r2SCAN+D3(BJ) predicts that 2H-WSe2 (P63/mmc) (+3% shear strain between [11-20] and [0001]) (remark: without LO-TO splitting) has a top zone-centre optical mode of 311 1/cm. In experiments on unstrained WSe2 (P63/mmc), the highest zone-centre phonon is 310 cm⁻¹ (resonant Raman scattering).